rock-salt potassium bromide (Fm-3m) / r2SCAN+rVV10 / calculated least direct gap 5.05 eV [experiment: band gap 7.4 eV]